Compound & Symmetry & System & observed & Functional & Remark & Result \\
\hline
VFeSi$_2$ & P2$_1$ & - & - & r2SCAN meta-GGA & doubtful: it includes the strain energy of another functional's geometry & energy of formation -0.28 eV/atom \\
zinc-blende CdS & F-43m & -1% biaxial strain in the (001) plane & unstrained CdS (cubic, F-43m): density 4.82 g/cm³ & GGA-PBEsol & - & density 4.902 g/cm³; mean distance to the nearest neighbour 2.515 Å; shortest distance from S to its first shell of neighbours 2.515 Å; longest distance from S to its first shell of neighbours 2.515 Å; strain normal to the (001) plane 1.462 % \\
SbPO$_5$ & C2/c & +3.6% [010]/[100] shear strain & - & DFT-LDA & doubtful & hole mass (harmonic mean over directions) 2.869 m_e \\
cubic double perovskite TaBiBa$_2$O$_6$ & - & +0.75% [001] uniaxial strain & TaBiBa2O6 (R-3): band gap 3.2 eV (film, 40 nm, optical absorption) & HSE06@PBE & - & theoretical smallest direct gap 3.851 eV \\
antifluorite dilithium sulfide & Fm-3m & (110) plane strained biaxially by +3.6% & - & DFT-LDA & - & energy relative to the unstrained cell 11.41 meV/atom; mean in-plane stress, positive in tension 3.350 GPa \\
Co2Pt2GeSi3 & Pm & - & - & SevenNet-l3i5 (machine-learned potential) & - & lowest optical phonon at the zone centre (negative if imaginary) 42.21 cm⁻¹ \\
SnTiCd$_2$O$_6$ & R3 & (0001) plane strained biaxially by +1% & - & r2SCAN meta-GGA & - & energy relative to the unstrained cell 2.471 meV/atom; mean in-plane stress, positive in tension 3.282 GPa \\
Mg$_3$BeO$_4$ & P3m1 & - & - & GGA-PBEsol & - & theoretical smallest direct gap 3.921 eV \\
PbTiO2Se & P4mm & - & - & GGA-PBEsol & doubtful & static permittivity 74.9 \\
CrFe2Al & Fm-3m & - & a = 5.805 Å (L2_1) & GGA-PBEsol & - & lattice constant a 5.597 Å; density 7.225 g/cm³; mean distance to the nearest neighbour 2.423 Å \\
NiAs-type molybdenum mononitride & - & - & MoN (phase not stated): formation enthalpy -70 kJ/mol & GGA-PBE & doubtful: it includes the strain energy of another functional's geometry & energy of formation -0.41 eV/atom \\
Nb$_3$As & Pm-3n & +3.38% [001]/[110] shear strain & - & DFT-LDA & doubtful & density of states within about 0.2 eV of the Fermi level 0.463 states/eV per atom \\